rhombohedral GeMgN$_{2}$ (R$\bar{3}$m, #166), biaxial ε$_{∥}$ = +1.5%, (0001) plane; DFT-PBEsol; G$_{H}$: 136.8 GPa; polycrystalline Young's modulus (Hill): 325.8 GPa; single-crystal elastic constant C11: 399.2 GPa; single-crystal elastic constant C12: 97.80 GPa; single-crystal elastic constant C13: 47.11 GPa
tetragonal PdS (P4$_{2}$/mmc, #131); PET-OMAD-S (machine-learned potential); G$_{H}$: 17.88 GPa; polycrystalline Young's modulus (Hill): 50.76 GPa; single-crystal elastic constant C11: 137.1 GPa; single-crystal elastic constant C12: 53.96 GPa; single-crystal elastic constant C13: 112.8 GPa; single-crystal elastic constant C33: 228.0 GPa
zinc-blende AsB; DFT-PBEsol; G$_{H}$: 128.1 GPa; polycrystalline Young's modulus (Hill): 294.9 GPa; single-crystal elastic constant C11: 277.1 GPa; single-crystal elastic constant C12: 72.85 GPa; single-crystal elastic constant C44: 148.9 GPa; vs experiment: shear modulus = 128 GPa (zinc blende, single crystal, from measured elastic constants), Young's modulus = 388 GPa (cubic, single crystal), C11 = 285 GPa (cubic, single crystal, 298 K), C12 = 76 GPa (single crystal, 295 K, picosecond interferometry), C44 = 173 GPa (single crystal, 295 K, picosecond interferometry)
Li8SO3 (Pm-3m); DFT-PBEsol; G$_{H}$: 45.80 GPa; polycrystalline Young's modulus (Hill): 111.8 GPa; frequency of the highest optical mode at Γ in the computed cell: 736.4 cm^-1; VRH Poisson's ratio: 0.221; speed of sound (longitudinal, polycrystalline): 8.146 km s⁻¹; aggregate shear-wave velocity V$_{S}$: 4.875 km s⁻¹
tetragonal OsRuSi$_{2}$ (P4/mmm, #123); PET-OMAD-S (machine-learned potential); G$_{H}$: 122.2 GPa; polycrystalline Young's modulus (Hill): 317.8 GPa; frequency of the highest optical mode at Γ in the computed cell: 323.5 cm^-1; ΔE$_{mix}$ vs. Pm$\bar{3}$m OsSi and Pm$\bar{3}$m RuSi: 2.395 meV/atom; VRH Poisson's ratio: 0.301; speed of sound (longitudinal, polycrystalline): 6.094 km s⁻¹
Li2ZnGe (F-43m); DFT-PBEsol; G$_{H}$: 44.05 GPa; polycrystalline Young's modulus (Hill): 104.2 GPa; single-crystal elastic constant C11: 87.03 GPa; single-crystal elastic constant C12: 38.60 GPa; single-crystal elastic constant C44: 65.72 GPa; VRH Poisson's ratio: 0.183
PbCdSe2 (R-3m); PET-OMAD-S (machine-learned potential); G$_{H}$: 23.96 GPa; polycrystalline Young's modulus (Hill): 63.07 GPa; single-crystal elastic constant C11: 85.02 GPa; single-crystal elastic constant C12: 40.99 GPa; single-crystal elastic constant C13: 43.40 GPa; single-crystal elastic constant C33: 88.60 GPa
rhombohedral KNbO$_{3}$ (R3m, #160); PET-OMAD-S (machine-learned potential); G$_{H}$: 44.07 GPa; polycrystalline Young's modulus (Hill): 118.1 GPa; single-crystal elastic constant C11: 221.8 GPa; single-crystal elastic constant C12: 89.37 GPa; single-crystal elastic constant C13: 65.52 GPa; single-crystal elastic constant C33: 222.8 GPa
tetragonal SSr$_{2}$Te (P4/mmm, #123); PET-OMAD-S (machine-learned potential); G$_{H}$: 26.29 GPa; polycrystalline Young's modulus (Hill): 66.07 GPa; frequency of the highest optical mode at Γ in the computed cell: 172.1 cm^-1; ΔE$_{mix}$ vs. Fm$\bar{3}$m SrS and Fm$\bar{3}$m SrTe: 96.16 meV/atom; VRH Poisson's ratio: 0.257; speed of sound (longitudinal, polycrystalline): 4.270 km s⁻¹
cubic Br$_{3}$HK$_{4}$ (Pm$\bar{3}$m, #221); PET-OMAD-S (machine-learned potential); G$_{H}$: 8.87 GPa; polycrystalline Young's modulus (Hill): 22.34 GPa; frequency of the highest optical mode at Γ in the computed cell: 315.1 cm^-1; VRH Poisson's ratio: 0.259; speed of sound (longitudinal, polycrystalline): 3.328 km s⁻¹; aggregate shear-wave velocity V$_{S}$: 1.897 km s⁻¹
trigonal CdHgS$_{2}$ (P3m1, #156); PET-OMAD-S (machine-learned potential); G$_{H}$: 14.79 GPa; polycrystalline Young's modulus (Hill): 40.97 GPa; single-crystal elastic constant C11: 80.61 GPa; single-crystal elastic constant C12: 53.37 GPa; single-crystal elastic constant C13: 43.24 GPa; single-crystal elastic constant C33: 92.94 GPa
rhombohedral KO$_{2}$Sc (R$\bar{3}$m, #166); DFT (LDA); G$_{H}$: 74.60 GPa; polycrystalline Young's modulus (Hill): 185.3 GPa; single-crystal elastic constant C11: 251.8 GPa; single-crystal elastic constant C12: 70.09 GPa; single-crystal elastic constant C13: 52.00 GPa
Sc3AgN (Pm-3m); PET-MAD-S 1.6 (machine-learned potential); G$_{H}$: 68.74 GPa; polycrystalline Young's modulus (Hill): 173.0 GPa; single-crystal elastic constant C11: 204.4 GPa; single-crystal elastic constant C12: 76.93 GPa; single-crystal elastic constant C44: 72.28 GPa; VRH Poisson's ratio: 0.259
rock-salt CsCl (Fm-3m); DFT (LDA); G$_{H}$: 7.49 GPa; polycrystalline Young's modulus (Hill): 19.93 GPa; single-crystal elastic constant C11: 47.11 GPa; single-crystal elastic constant C12: 5.84 GPa; single-crystal elastic constant C44: 3.19 GPa; vs experiment: CsCl (CsCl structure, Pm-3m): Young's modulus = 25.17 GPa (polycrystal, 298 K, Voigt-Reuss-Hill average of single-crystal constants, from single-crystal elastic constants); CsCl (cubic, Pm-3m): shear modulus = 10 GPa (polycrystal, 293 K)
zinc-blende GaSb (F-43m), at 4 GPa; DFT-PBEsol; G$_{H}$: 33.17 GPa; polycrystalline Young's modulus (Hill): 86.00 GPa; single-crystal elastic constant C11: 100.3 GPa; single-crystal elastic constant C12: 55.42 GPa; single-crystal elastic constant C44: 43.10 GPa; vs experiment: GaSb (F-43m) at ambient pressure: shear modulus = 34.2 GPa (isotropic average of measured elastic constants), Young's modulus = 85 GPa (polycrystal, 298 K), C11 = 88.39 GPa (single crystal, 298 K), C12 = 40 GPa; GaSb (zinc blende, F-43m) at ambient pressure: C44 = 43.2 GPa (300 K)
trigonal BInPSb (P3m1, #156); PET-MAD-S 1.6 (machine-learned potential); G$_{H}$: 42.13 GPa; polycrystalline Young's modulus (Hill): 106.8 GPa; single-crystal elastic constant C11: 139.7 GPa; single-crystal elastic constant C12: 45.85 GPa; single-crystal elastic constant C13: 31.07 GPa; single-crystal elastic constant C33: 196.7 GPa